When ordered Sn0.25Si0.25Ge0.5 (P3m1) is calculated with DFT (PBE), the mean atomic volume is 25.8 Å^3/atom.
We ran MACE-MPA-0+D3(BJ) (machine-learned potential) on ordered ZnS0.5Se0.5 (I-42m) and found that its mean atomic volume is 21.1 Å^3/atom.
We ran DFT-LDA on KAg2AsO4 (I-42m) and found that its mean atomic volume is 14.3 Å^3/atom. In the lab, it shows a volume of 15.42 Å³/atom (293 K, diffraction).
When NaHF2 (R-3m) (ε_[0001] = -3.6%, uniaxial) is calculated with DFT (PBEsol), the mean atomic volume is 12.1 Å^3/atom. As measured, unstrained NaHF2 (R-3m) has a volume of 11.98 Å³/atom (diffraction).
We ran r²SCAN+rVV10 on NaFeO2 (C2/m) (remark: doubtful) and found that its mean atomic volume is 10.4 Å^3/atom. As measured, NaFeO2 (Pna21) has a volume of 13.60 Å³/atom (diffraction).
When WMoSiN (Pmm2) is calculated with PET-MAD-S 1.6 (machine-learned potential), the mean atomic volume is 12.8 Å^3/atom.
We ran DFT (PBEsol) on CaF2-type PtAl2 and found that its mean atomic volume is 17.1 Å^3/atom. Experimentally, PtAl2 (Fm-3m) has a volume of 17.20 Å³/atom (diffraction).
When WTi3Si4 (Pmm2) (ε_[001] = -0.5%, uniaxial) is calculated with PET-MAD-S 1.6 (machine-learned potential), the mean atomic volume is 14.6 Å^3/atom.
We ran DFT-LDA on InS (C2/m) and found that its mean atomic volume is 22.2 Å^3/atom. Measurements on InS (Pnnm) find a volume of 23.29 Å³/atom (diffraction).
When Cu2CdSnO4 (P-3m1) (ε_[1-100] = -2%, uniaxial) is calculated with SevenNet-l3i5 (machine-learned potential), the mean atomic volume is 15.1 Å^3/atom.
We ran optB88-vdW on Pt2S2SeTe (Cm) and found that its mean atomic volume is 21.1 Å^3/atom.
We ran DFT-LDA on Hf4Nb (P-3m1) (at a pressure of 1 GPa) and found that its mean atomic volume is 20.1 Å^3/atom.
When Ga2AlAs2Sb (P3m1) (ε_[11-20] = +0.5%, uniaxial) is calculated with DFT (PBEsol), the mean atomic volume is 24.7 Å^3/atom.
When ZrWTi2N4 (P-3m1) is calculated with DFT (PBEsol), the mean atomic volume is 10.3 Å^3/atom.
When Mg2MoP2F (P-6m2) is calculated with PET-MAD-S 1.6 (machine-learned potential), the mean atomic volume is 17.1 Å^3/atom.
When Si7C (P-43m) is calculated with r2SCAN meta-GGA, the mean atomic volume is 17.3 Å^3/atom.
We ran Stillinger-Weber (force field) on Zn5S4Se (R3m) and found that its mean atomic volume is 20.4 Å^3/atom.
When CsLi3S2 (P-3m1) is calculated with PW91, the mean atomic volume is 33.9 Å^3/atom.
We ran PET-MAD-S 1.6 (machine-learned potential) on ordered Ge0.5Si0.5O2 (P6_3mc) and found that its mean atomic volume is 18.7 Å^3/atom.
When awaruite (FeNi3) (ε_[111] = +1.5%, uniaxial) is calculated with EAM (force field), the mean atomic volume is 10.5 Å^3/atom. Measurements on unstrained FeNi3 (Pm-3m) find a volume of 11.14 Å³/atom (diffraction).
We ran DFT (PBEsol) on zinc-blende SnC and found that its mean atomic volume is 15.9 Å^3/atom.
We ran DFT (PBEsol) on WMoRuB2 (Cmmm) and found that its mean atomic volume is 10.9 Å^3/atom.
We ran PET-OMat-S+D3(BJ) (machine-learned potential) on Sn2PtSe6 (P-3m1) (at a pressure of 1.5 GPa) and found that its mean atomic volume is 22.6 Å^3/atom.
When Tb3VPdC (P2_1) is calculated with DFT (PBE), the mean atomic volume is 20.9 Å^3/atom.
When Cu3Au-type MnZn3 is calculated with DFT (PBE) (remark: not the ground state), the mean atomic volume is 13.8 Å^3/atom. In experiments on MnZn3 (Pm-3m), the volume is 14.38 Å³/atom (diffraction).
When WGeSi (I4mm) ((001) plane strained biaxially by +1%) is calculated with DFT (PBE), the mean atomic volume is 14.8 Å^3/atom.
When FeTaO4 (P2/c) is calculated with r2SCAN meta-GGA, the mean atomic volume is 10.9 Å^3/atom.
We ran PET-MAD-S 1.6 (machine-learned potential) on LaI3 (P6_3/m) and found that its mean atomic volume is 40.0 Å^3/atom.
We ran PET-MAD-S 1.6 (machine-learned potential) on VMoCo2Si2 (Pmn2_1) ((001) plane strained biaxially by +1.5%) and found that its mean atomic volume is 12.3 Å^3/atom.
When Zr6FeTe2 (P-62m) (ε_[1-100] = -3%, uniaxial) is calculated with PET-OMat-S (machine-learned potential), the mean atomic volume is 21.1 Å^3/atom.
When Ba2NiCo2O6 (R-3m) is calculated with PBE+U, the mean atomic volume is 14.9 Å^3/atom.
When CrCo2Al (Fm-3m) (+2.4% biaxial strain in the (001) plane) is calculated with PET-OMat-S (machine-learned potential), the mean atomic volume is 11.8 Å^3/atom.